When HgF2 [I-4m2] is calculated with r2SCAN, the volume is 15 Å3/atom. When HgF2 (Fm-3m) is measured, the volume is 14.17 Å³/atom (diffraction). When KMn2O6Y [Cmmm, No. 65] is calculated with r2SCAN, the magnetic moment per atom is 0.0 μ_B/atom. When H2MgO4Si [P21/c, No. 14] is calculated with HSE06+D3, the computed Eg is 7.5 eV. When CrB-type BNb is calculated with the RPA on formation and cohesion (on PBEsol's orbitals), the E_f (RPA) is -0.85 eV atom⁻¹. When Gd3Ta2N6 [I4/mmm] is calculated with r2SCAN, the K0 is 187 GPa. We ran r2SCAN on Pd3PtRhZn5 [R3m, No. 160] and found that its volume is 14 Å3/atom. We ran r2SCAN on Cu2MnZn [F-43m, No. 216] and found that its formation energy is 0.0 eV atom⁻¹. When As2Mn3 [Ibam, No. 72] (compare: mixture) is calculated with BEEF-vdW against the same mixture, the reaction energy for formation from competing phases with the BEEF-vdW functional is 55 meV/atom. When fcc Cu is calculated with r2SCAN, the formation energy is 0.0 eV atom⁻¹. We ran r2SCAN on LiNbO6Y2 [P21/c, No. 14] and found that its magnetic moment per atom is 0.0 μ_B/atom. We ran r2SCAN on LuBi(BO3)2 [P21] and found that its theoretical density is 7.19 g/cm3 and its E_coh is 6.23 eV atom⁻¹. We ran r2SCAN on Ca2Zr3O8 [Pm] (remark: without LO-TO splitting) and found that its top zone-centre optical mode is 776 cm-1.